When orthorhombic GaCu2BSe4 (space group Ama2) is calculated with DFT (PBEsol), the mean atomic volume is 19.2 Å3/atom. We ran HSE06 hybrid DFT on orthorhombic CdFe2O4 (cadmium ferrite) (space group Imma) and found that its mean atomic volume is 11.6 Å3/atom. When Ag4Ge2S4TeSe (space group Cm) (+2% biaxial strain in the (001) plane) is calculated with PET-MAD-S 1.6 (machine-learned potential), the mean atomic volume is 24.9 Å3/atom. When tetragonal Zn7W (space group I4/mmm) is calculated with DFT (PBEsol), the mean atomic volume is 13.8 Å3/atom. When D0a TiCu3 is calculated with MACE-MPA-0 (machine-learned potential), the mean atomic volume is 13.1 Å3/atom. We ran PET-OMat-S (machine-learned potential) on monoclinic Zn2Cd3Se3Te2 (space group Cm) (uniaxial strain ε = -2.25% along [100]) and found that its mean atomic volume is 29.4 Å3/atom. When cubic FeRuBa2O6 (space group Fm-3m) is calculated with PET-OMat-S (machine-learned potential), the mean atomic volume is 13.3 Å3/atom. We ran r2SCAN meta-GGA on orthorhombic InCuAg2S4 (space group Aem2) and found that its mean atomic volume is 21.9 Å3/atom. We ran r2SCAN meta-GGA on tetragonal Li2CdSiTe4 (space group I-42m) and found that its mean atomic volume is 30.6 Å3/atom. When tetragonal Pt6CrMo (space group P4/mmm) (biaxially strained by +2% in the (100) plane) is calculated with DFT (PBEsol), the mean atomic volume is 15.0 Å3/atom. When wurtzite germanium carbide (space group P6_3mc) (biaxially strained by -0.75% in the (0001) plane) is calculated with DFT (PBEsol), the mean atomic volume is 11.7 Å3/atom. We ran optB88-vdW on monoclinic C2Sb2O6S2 (space group C2/c) (pressure: 6 GPa) and found that its mean atomic volume is 14.7 Å3/atom. When Cu2In2SSe3 (space group P1) is calculated with PET-OMat-S+D3(BJ) (machine-learned potential), the mean atomic volume is 23.4 Å3/atom. We ran DFT (PBEsol) on monoclinic In2Se (indium(I) selenide) (space group C2/m) and found that its mean atomic volume is 26.2 Å3/atom. When tetragonal AgNiTi4 (space group P4/mmm) (biaxially strained by -2% in the (110) plane) is calculated with PET-OMat-S (machine-learned potential), the mean atomic volume is 15.7 Å3/atom. When Ag2TlO4 (space group I41/a) is calculated with MACE-MPA-0 (machine-learned potential), the mean atomic volume is 13.4 Å3/atom. We ran PBE+U on monoclinic WMnLaO6 (space group Cc) and found that its mean atomic volume is 13.9 Å3/atom. We ran DFT (PBEsol) on monoclinic MnFeS3 (space group P2_1/m) and found that its mean atomic volume is 14.2 Å3/atom. We ran r2SCAN+D3(BJ) on monoclinic SnZrS3Se (space group Cm) and found that its mean atomic volume is 23.9 Å3/atom. We ran DFT (PBEsol) on CuGeP2 (space group Ama2) and found that its mean atomic volume is 18.5 Å3/atom. We ran r2SCAN meta-GGA on tetragonal CoMo3V4 (space group P4/mmm) and found that its mean atomic volume is 13.8 Å3/atom. We ran DFT (PBEsol) on triclinic Li2HPS4 (space group P1) (uniaxial strain ε = -3% along [100]) and found that its mean atomic volume is 18.0 Å3/atom. We ran MACE-MPA-0 (machine-learned potential) on trigonal Sn2TiO6 (space group P312) and found that its mean atomic volume is 11.7 Å3/atom. We ran HISS on trigonal Ni2PtMo6 (space group P-3m1) and found that its mean atomic volume is 14.3 Å3/atom. When C10H6N2O4 (P-1) at ambient pressure is measured, the volume is 10.78 Å³/atom (diffraction). When triclinic C10H6N2O4 (space group P-1) (pressure: 3 GPa) is calculated with HSE06+D3(BJ), the mean atomic volume is 8.7 Å3/atom. When rhombohedral BiTl4Hg4Cs4Sb3 (space group R3m) is calculated with PET-OMat-S (machine-learned potential), the mean atomic volume is 42.7 Å3/atom. When hexagonal K6AsBi (space group P-6m2) (biaxially strained by -1% in the (10-10) plane) is calculated with SCAN+rVV10, the mean atomic volume is 39.8 Å3/atom. We ran r2SCAN+D3(BJ) on fcc argon and found that its mean atomic volume is 35.5 Å3/atom. We ran MACE-MPA-0 (machine-learned potential) on monoclinic Sn2TiIn3O6 (space group C2/c) and found that its mean atomic volume is 15.8 Å3/atom. When LiNbO3-type zinc metastannate (space group R3c) (biaxially strained by +1.5% in the (11-20) plane) is calculated with HSE06 hybrid DFT, the mean atomic volume is 11.5 Å3/atom. When hexagonal MoNb3N4 (space group P-6m2) (biaxially strained by +1.5% in the (0001) plane) is calculated with r2SCAN meta-GGA, the mean atomic volume is 10.7 Å3/atom. We ran DFT (PBEsol) on orthorhombic FeCu5 (space group Cmmm) (remark: doubtful: two programs disagree under PBEsol) and found that its mean atomic volume is 11.4 Å3/atom.